Computed values

| compound | symmetry | system | method | result | experiment |
|---|---|---|---|---|---|
| ordered HfS₀.₄Se₁.₆ | P3̄m1, No. 164 | - | DFT (PBEsol) | theoretical band gap 0.20 eV | HfS0.4Se1.6 (alloy, CdI2-type layered hexagonal, P-3m1): band gap 1.35 eV (300 K, optical absorption) |
| YScN₂ | P4/mmm, No. 123 | +2% uniaxial strain along [110] | r2SCAN meta-GGA | softest optical mode frequency at q = 0 (negative if unstable) -167.1 cm⁻¹ | - |
| CdZnSn₂O₆ | R3, No. 146 | - | DFT (PBEsol) | conduction-band effective mass 0.18 m0 | - |
| Nb₂CSi | R3̄m, No. 166 | at 10 GPa | RPBE | D(E) averaged from about 0.2 eV below to about 0.2 eV above E_F 0.655 states/eV per atom; average Fermi velocity 4.739 10⁵ m/s | - |